Computed values

crystal; space group; case; method; remark; highest zone-center phonon [cm-1]; experiment
SiC; R3̄m; -; SevenNet-0 (machine-learned potential); without LO-TO splitting; 998; SiC (3C (zinc blende), F-43m): highest zone-centre phonon = 797.5 cm⁻¹ (292 K, FTIR reflectance)
SnP₃; R3̄m; at 8 GPa; PET-MAD-S 1.6 (machine-learned potential); without LO-TO splitting; 398; -
zinc-blende SiGe; F-43m; -; PBE; without LO-TO splitting; 401; Si0.5Ge0.5 (diamond-type random alloy, Fd-3m): highest zone-centre phonon = 490 cm⁻¹ (film, 300 K, Raman scattering)
FeLiP; P4/nmm; ε_[001] = +3%, uniaxial; r2SCAN; without LO-TO splitting; 418; -